Simulation summary

optPBE-vdW predicts that Au2Al(110) surface (Fm-3m) (17.0 Å thick) (remark: doubtful: it includes the strain energy of another functional's geometry) has a surface energy per unit area of 0.9 J/m^2.

DFT (PBEsol) gives Ta2NiGe(100) surface (P21/m) (9.6 Å thick) a computed energy gap of 0.0 eV.

r2SCAN meta-GGA predicts that NiPtO3(11-20) surface (R-3) (7.7 Å thick) (remark: not the ground state) has an E_vac − EF of 6.5 eV.

DFT (PBEsol) gives Cd4Ge4As3P5 (Cm) a ρ of 4.889 g/cc, an average nearest-neighbor distance ⟨dNN⟩ of 2.392 Å, a lattice parameter a of 14.04 Å, a unit-cell edge length b of 8.160 Å, a c lattice constant of 8.108 Å and a conventional unit-cell parameter β of 125.0 degrees.

DFT (PBEsol) predicts that a (100)-oriented slab of WAgCu (thickness ~11 Å, Ni replacing the outermost Ag atoms) has an average nearest-neighbor distance ⟨dNN⟩ of 2.530 Å, a thickness d from the bottommost to the topmost atom of 9.204 Å and a first-neighbor distance from a substitutional site to the film's host atoms of 2.474 Å.

r2SCAN+SOC gives TiNb2Si6 (C222) an atomic volume of 14 Å³/atom.

HSE06 hybrid DFT predicts that SrRh2Ga2(010) surface (Fddd) (10.5 Å thick) has a computed energy gap of 0.0 eV.

r2SCAN meta-GGA predicts that Ag3Ge (P63/mmc) (remark: doubtful: it includes the strain energy of another functional's geometry) has an E_form of 0.1 eV/atom.

r2SCAN meta-GGA gives Hf incorporated on the Cu sublattice (Hf_Cu) in rhombohedral perovskite LaCuO3 (sublattice concentration 1/8) (remark: doubtful) an energy of substitution of -8.2 eV.

DFT (PBEsol) predicts that Sc4Pd2NiZn(11-20) surface (R-3m) (11.5 Å thick) has a density of states within about 0.2 eV of the Fermi energy of 0.801 states/eV per atom.

DFT-LDA predicts that the neutral Ni vacancy (V_Ni) in nickel selenide (NiSe) (P-3m1) (36-atom simulation cell, Ni-rich chemical potentials) (remark: doubtful: it includes the strain energy of another functional's geometry) has a defect formation energy of 1.0 eV.

r2SCAN meta-GGA predicts that Hg substituting for Tl in TlCdCl3 (Imma) (1 in 6) has a computed widest band gap in the vicinity of the Fermi level of 1.145 eV and a computed energy separation between the highest filled and lowest empty states of 0.582 eV.

HSE12 predicts that a neutral N interstitial (N_i) in LaFe3Ge2 (P63/mmc) (supercell of 36 atoms) (remark: doubtful) has a total spin moment per cell of 49.26 μB.

r2SCAN+D3(BJ)-ATM+SOC gives Y5Zn2Bi (I4/mcm) a density of states within about 0.4 eV of the Fermi energy of 0.798 states/eV per atom.

WC gives RuGa2 (Fddd) (remark: doubtful: it includes the strain energy of another functional's geometry) an E_form of -0.4 eV/atom. Experiment gives it a formation enthalpy of -123 kJ/mol, or -0.4249 eV/atom (powder, high-temperature direct synthesis calorimetry).

SevenNet-0 (machine-learned potential) gives ordered PuAs0.5P0.5 (P4/mmm) a highest zone-center phonon frequency of the computed cell of 182.1 cm⁻¹ and an E_mix (ref. PuAs and PuP, both Fm-3m) of 51.43 meV atom⁻¹.

rev-vdW-DF2 gives Ti2Pt3(010) surface (Cmcm) (4.7 Å thick) (remark: doubtful: it includes the strain energy of another functional's geometry) a surface energy per unit area of 1.9 J/m^2.

DFT (PBEsol) gives ScHfIrCo (F-43m) a density of states within about 0.2 eV of the Fermi energy of 0.573 states/eV per atom, an average electron speed at the Fermi level of 3.684 10⁵ m/s, a near-EF spin polarization of 12.98 %, a VRH shear modulus G of 68.20 GPa, a modulus of elasticity (Hill average) of 180.9 GPa and a C11 of 249.5 GPa.

r2SCAN+rVV10 gives IrCo2Al4(0001) surface (R-3m) (19.4 Å thick) a density of states within about 0.2 eV of the Fermi energy of 0.582 states/eV per atom.

HSE12s predicts that the neutral vanadium vacancy (Vac_V) in VCr4Al (F-43m) (supercell of 24 atoms) has a density of states within about 0.4 eV of the Fermi energy of 0.543 states/eV per atom.

PBEsol+SOC predicts that Bi incorporated on the Si sublattice (Bi_Si) in UOs2Si2 (Fmmm) (sublattice concentration 1/16) has a density of states within about 0.4 eV of the Fermi energy of 1.130 states/eV per atom, a total spin moment per cell of 0.131 μB, a largest single-site spin moment (m_max) of 1.124 μB and a max. abs. orbital moment on a single atom of 1.743 μB.

PBE0 gives a neutral Na vacancy (4-fold site) in Na2MgAlF7 (Imma) (44-atom cell) (remark: doubtful: the run may have ended in a false, metastable or unconverged electronic or spin state) a computed widest band gap in the vicinity of the Fermi level of 7.565 eV and a largest single-site spin moment (m_max) of 0.751 μB.

HSE12s gives a neutral Mn vacancy in CeMnSi (P4/nmm) (24-atom cell) a density of states within about 0.4 eV of the Fermi energy of 0.753 states/eV per atom.

DFT (PBEsol) gives Ba3Sr3Mg3Zn2HgN3 (Pmmm) a density of states within about 0.4 eV of the Fermi energy of 0.636 states/eV per atom, a VRH shear modulus G of 25.11 GPa, a modulus of elasticity (Hill average) of 62.96 GPa, a highest zone-center phonon frequency of the computed cell of 573.7 cm⁻¹, an E_mix (ref. BaSrMgZnN and BaSrMgHgN, both Pmmm) of -1.443 meV atom⁻¹ and a ν (Hill average) of 0.254.

r2SCAN meta-GGA predicts that a (100) slab of mercury selenide (HgSe) (Pmmn) (4.3 Å thick) (remark: doubtful: it includes the strain energy of another functional's geometry) has a surface energy per unit area of 0.1 J/m^2.

MACE-MPA-0 (machine-learned potential) predicts that the (110) surface of YMnAu4 (P4/mmm) (5.0 Å film) has a surface energy per unit area of 0.7 J/m^2.

MACE-MPA-0+D3(BJ) (machine-learned potential) gives C substituting for N in InGaNAs (Pmc21) (1 in 8) an energy of substitution of 2.1 eV.

DFT (PBEsol) predicts that Co incorporated on the Mg sublattice (Co_Mg) in rock-salt magnesium selenide (Fm-3m) (sublattice concentration 1/27) (remark: doubtful: the run may have ended in a false, metastable or unconverged electronic or spin state) has a computed widest band gap in the vicinity of the Fermi level of 0.958 eV and a computed energy separation between the highest filled and lowest empty states of 0.000 eV. In experiments on undoped MgSe (zincblende, F-43m), the band gap is 4.0 eV.

HSE06 hybrid DFT predicts that P incorporated on the Ge sublattice (P_Ge) (site 1 of 11) in SnGe11 (Pm) (sublattice concentration 1/44) (remark: doubtful) has a density of states within about 0.4 eV of the Fermi energy of 0.101 states/eV per atom.

r2SCAN meta-GGA predicts that Bi incorporated on the Zn sublattice (Bi_Zn) in ilmenite-type zinc metatitanate (sublattice concentration 1/8) has a lattice parameter a of 5.128 Å, a c lattice constant of 14.06 Å, a mean dopant-site bond length (CN = 6) of 2.300 Å and a lattice volume change on a per-atom basis of 3.644 %.

vdW-DF3-opt2 gives ordered Hg0.6Zn0.4Te(100) surface (C2) (20.0 Å thick) an ionisation energy of 5.3 eV.

HSE06+SOC gives a neutral O interstitial (O_i) in ordered Cs0.75Rb0.25Br (I4/mmm) (supercell of 32 atoms) a computed widest band gap in the vicinity of the Fermi level of 4.473 eV and a computed energy separation between the highest filled and lowest empty states of 4.473 eV.